Calculated properties

Task: estimate the anisotropic Eliashberg theory in PBEsol result for ThZnGa (P6̄m2, no. 187).
Answer: superconducting temperature by anisotropic Eliashberg theory 3.2 K

Task: estimate the anisotropic Eliashberg theory in PBEsol result for Li3MgPb4 (Im-3m).
Answer: superconducting temperature by anisotropic Eliashberg theory 2.7 K

Task: estimate the anisotropic Eliashberg theory in PBEsol result for Rh2H3 (P-4m2).
Answer: superconducting temperature by anisotropic Eliashberg theory 1.1 K

Q: What does anisotropic Eliashberg theory in PBEsol give for Zr2Sb (I4/mmm)?
A: The superconducting temperature by anisotropic Eliashberg theory is 1.9 K.

Q: What does anisotropic Eliashberg theory in PBEsol give for NaSn₂ (P6/mmm, no. 191)?
A: The superconducting temperature by anisotropic Eliashberg theory is 2.4 K.

Task: estimate the anisotropic Eliashberg theory in PBEsol result for KGa₂ (Imma, no. 74).
Answer: superconducting temperature by anisotropic Eliashberg theory 7.3 K

Task: estimate the anisotropic Eliashberg theory in PBEsol result for PdPt₄Cd₄ (I4/mmm, no. 139).
Answer: superconducting temperature by anisotropic Eliashberg theory 0.0 K

Q: What does anisotropic Eliashberg theory in PBEsol give for Sc2TcAl (Fm-3m)?
A: The superconducting temperature by anisotropic Eliashberg theory is 0.0 K.

Q: What does anisotropic Eliashberg theory in PBEsol give for SrGa2 (P6/mmm)?
A: The superconducting temperature by anisotropic Eliashberg theory is 0.3 K.

Task: estimate the anisotropic Eliashberg theory in PBEsol result for LaPtSn (P-62m).
Answer: superconducting temperature by anisotropic Eliashberg theory 0.0 K

Task: estimate the anisotropic Eliashberg theory in PBEsol result for AlB2-type scandium diboride (P6/mmm, no. 191).
Answer: superconducting temperature by anisotropic Eliashberg theory 0.0 K

Q: What does anisotropic Eliashberg theory in PBEsol give for Ta4SiP (P4/mcc)?
A: The superconducting temperature by anisotropic Eliashberg theory is 3.7 K.

Q: What does anisotropic Eliashberg theory in PBEsol give for Li₂PdSi (F4̄3m, no. 216)?
A: The superconducting temperature by anisotropic Eliashberg theory is 0.6 K.

Task: estimate the anisotropic Eliashberg theory in PBEsol result for Y₄SiSb₂Br (I4/mmm, no. 139).
Answer: superconducting temperature by anisotropic Eliashberg theory 0.0 K

Task: estimate the anisotropic Eliashberg theory in PBEsol result for Na₂PdAg₃ (R3̄m, no. 166).
Answer: superconducting temperature by anisotropic Eliashberg theory 0.0 K

Task: estimate the anisotropic Eliashberg theory in PBEsol result for perovskite CaNbO₃.
Answer: superconducting temperature by anisotropic Eliashberg theory 0.1 K

Q: What does anisotropic Eliashberg theory in PBEsol give for Au2TlBi (P-6m2)?
A: The superconducting temperature by anisotropic Eliashberg theory is 0.7 K.

Q: What does anisotropic Eliashberg theory in PBEsol give for AcRhH3 (Pm-3m)?
A: The superconducting temperature by anisotropic Eliashberg theory is 3.5 K.

Q: What does anisotropic Eliashberg theory in PBEsol give for TiMoB (Cmcm, no. 63)?
A: The superconducting temperature by anisotropic Eliashberg theory is 0.0 K.

Task: estimate the anisotropic Eliashberg theory in PBEsol result for TiMoTc₂ (Fm3̄m, no. 225).
Answer: superconducting temperature by anisotropic Eliashberg theory 0.0 K

Task: estimate the anisotropic Eliashberg theory in PBEsol result for PdPtPo₂ (P3̄m1, no. 164).
Answer: superconducting temperature by anisotropic Eliashberg theory 1.2 K

Task: estimate the anisotropic Eliashberg theory in PBEsol result for Zr₆PtSb₂ (P6̄2m, no. 189).
Answer: superconducting temperature by anisotropic Eliashberg theory 0.2 K

Q: What does anisotropic Eliashberg theory in PBEsol give for LiMg₂Pt (Fm3̄m, no. 225)?
A: The superconducting temperature by anisotropic Eliashberg theory is 0.0 K.

Q: What does anisotropic Eliashberg theory in PBEsol give for RhPtPbSb (P3m1, no. 156)?
A: The superconducting temperature by anisotropic Eliashberg theory is 1.5 K.

Q: What does anisotropic Eliashberg theory in PBEsol give for ScZrCo₄Si₄ (P4/mmm, no. 123)?
A: The superconducting temperature by anisotropic Eliashberg theory is 0.0 K.

Task: estimate the anisotropic Eliashberg theory in PBEsol result for ReRh₂ (Cmcm, no. 63).
Answer: superconducting temperature by anisotropic Eliashberg theory 0.1 K

Q: What does anisotropic Eliashberg theory in PBEsol give for titanium(III) oxyfluoride (P4/mmm, no. 123)?
A: The superconducting temperature by anisotropic Eliashberg theory is 18.2 K.

Task: estimate the anisotropic Eliashberg theory in PBEsol result for rock-salt SnP (Fm-3m).
Answer: superconducting temperature by anisotropic Eliashberg theory 1.0 K
As measured, it has a superconducting temperature of 2.8 K.

Task: estimate the anisotropic Eliashberg theory in PBEsol result for Pt₂NbAl (P6₃/mmc, no. 194).
Answer: superconducting temperature by anisotropic Eliashberg theory 1.6 K

Task: estimate the anisotropic Eliashberg theory in PBEsol result for MgIn3 (Pm-3m).
Answer: superconducting temperature by anisotropic Eliashberg theory 1.1 K

Task: estimate the anisotropic Eliashberg theory in PBEsol result for AuPbBi (I4mm, no. 107).
Answer: superconducting temperature by anisotropic Eliashberg theory 4.3 K

Task: estimate the anisotropic Eliashberg theory in PBEsol result for ScHfN₂ (R3̄m, no. 166).
Answer: superconducting temperature by anisotropic Eliashberg theory 0.9 K